Calculated properties

[DFT (PBEsol)] ordered Hf0.5Zr0.5O2 [R-3m, No. 166], at a pressure of 6 GPa (remark: without LO-TO splitting): maximum zone-center phonon frequency (no LO-TO splitting) = 607 cm^-1
[r²SCAN+rVV10] α-tin(II) oxide, +1.5% biaxial strain parallel to (001), zero out-of-plane strain (remark: without LO-TO splitting): maximum zone-center phonon frequency (no LO-TO splitting) = 451 cm^-1
[r2SCAN meta-GGA] hcp copper (remark: without LO-TO splitting): maximum zone-center phonon frequency (no LO-TO splitting) = 258 cm^-1
[SevenNet-l3i5 (machine-learned potential)] ScIn2GaO6 [R3, No. 146] (remark: without LO-TO splitting): maximum zone-center phonon frequency (no LO-TO splitting) = 598 cm^-1
[MACE-MPA-0 (machine-learned potential)] Cd6SSe4Te [P3m1, No. 156] (remark: without LO-TO splitting): maximum zone-center phonon frequency (no LO-TO splitting) = 247 cm^-1
[DFT (PBEsol)] BaCaTi2O6 [P4/mmm, No. 123], in the BaSrTi2O6 lattice (remark: without LO-TO splitting): maximum zone-center phonon frequency (no LO-TO splitting) = 745 cm^-1
[PET-OMAD-S (machine-learned potential)] Na2Cd3Te4 [P-43m, No. 215], in the Na2Mg3Te4 lattice (remark: without LO-TO splitting): maximum zone-center phonon frequency (no LO-TO splitting) = 228 cm^-1
[DFT (PBEsol)] hafnium(IV) silicate [F-43m, No. 216] (remark: without LO-TO splitting): maximum zone-center phonon frequency (no LO-TO splitting) = 1071 cm^-1; vs observed: HfSiO4 (I41/amd): highest zone-centre phonon = 1022 cm⁻¹ (powder, Raman spectroscopy)